DFT results

In3AlP4 [R3m], +0.75% shear strain between [11-20] and [0001] by optB88-vdW -> theoretical band gap E_g 1.16 eV [measured: In3AlP4 (alloy, P63mc): band gap 2.05 eV (nanostructure, 300 K, cathodoluminescence)]